According to DFT-PBEsol, Al2CuPt (space group P-6m2) has a bulk elastic modulus of 147 GPa. According to PET-OMat-S (machine-learned potential), Al3AsSb2 (space group I-4m2) has a lowest optical phonon frequency at Γ (imaginary shown as negative) of 63.61 cm^-1, an average lattice thermal conductivity at room temperature of 27.69 W/(m·K), a κ_lat ⊥ c at room temperature of 30.32 W/(m·K) and an average κL at room temperature (isotopically pure) of 28.18 W/(m·K). According to DFT-PBEsol, FeAs2 (space group Pnnm) (-1.5% uniaxial strain along [100]) has a lowest optical phonon frequency at Γ (imaginary shown as negative) of 131.6 cm^-1, an average lattice thermal conductivity at room temperature of 39.99 W/(m·K) and an average κL at room temperature (isotopically pure) of 40.22 W/(m·K). At the DFT-r2SCAN level, CY2 (space group R-3m) shows an average volume per atom of 23 Å^3/atom. Measurements on it find a volume of 22.71 Å³/atom (diffraction).